First-principles data

Compound & Space group & Case & Method & Remark & Result & measured \\
\hline
TiRu$_3$Al$_5$ & Imm2 & P = 10 GPa & r2SCAN & - & density of states N(E) averaged over approximately E$_F$ ± 0.2 eV 0.379 states/eV per atom & - \\
Pb$_2$Zn$_6$Se$_4$Te$_3$S & Fmm2 & - & PBEsol & - & calculated E$_g$ 0.97 eV & - \\
Hf$_4$Nb$_4$Mo & I4/mmm & - & PET-OMat-S (machine-learned potential) & without LO-TO splitting & highest Γ-point phonon frequency 200 cm-1 & - \\
Ta$_2$PdS$_6$ & C2/m & +2% isotropic strain within the (100) plane & vdW-DF-C09 & - & density of states N(E) averaged over approximately E$_F$ ± 0.2 eV 0.109 states/eV per atom & - \\
V$_6$O & P$\bar{3}$1m & - & vdW-DF-cx & - & formation energy per atom -0.53 eV atom⁻¹ & - \\
AgCu$_2$PTe$_4$ & P1 & - & r2SCAN & - & volume per atom 26.9 Å3/atom & - \\
Zr$_3$Ir$_2$Cu & Cmmm & - & SevenNet-l3i5 (machine-learned potential) & doubtful: it relaxed to a cell whose proportions differ from the given one's by over 8% & volume per atom 18.1 Å3/atom & - \\
Rh$_6$CoNiAl$_8$ & I4/mmm & +1.5% isotropic strain within the (001) plane & PET-MAD-S 1.6 (machine-learned potential) & - & volume per atom 13.1 Å3/atom & - \\
NaFeO$_3$ & R$\bar{3}$ & - & r2SCAN & - & formation energy per atom -1.50 eV atom⁻¹ & - \\
C2H4N2Te2 & P21/c & - & HSE06+D3 & - & electron effective mass 1.04 m₀ & - \\
LaAlF$_6$ & Fm$\bar{3}$m & - & HSE06 & - & calculated E$_g$ (direct) 9.277 eV & - \\
LuAlB2O6 & R-3 & - & PBEsol & - & electron effective mass 1.33 m₀ & - \\
Hg$_3$Zn$_4$Te$_7$ & Cm & - & r2SCAN & - & bulk elastic modulus 45 GPa & - \\
MgCd$_3$ZnS$_3$Se$_2$ & Cm & ordered Cm structure with 42% unlike-atom pairs & r2SCAN & - & volume per atom 24.8 Å3/atom & - \\
Rh$_3$Ni$_7$ & C2/m & -1% isotropic strain within the (100) plane & PBEsol & - & longest Rh–X distance (X = first-shell neighbor) 2.588 angstrom; (100) out-of-plane strain 0.777 % & - \\
zinc-blende strontium monoxide & - & - & PBEsol & - & volume per atom 21.4 Å3/atom & SrO (Fm-3m): volume 17.18 Å³/atom (diffraction) \\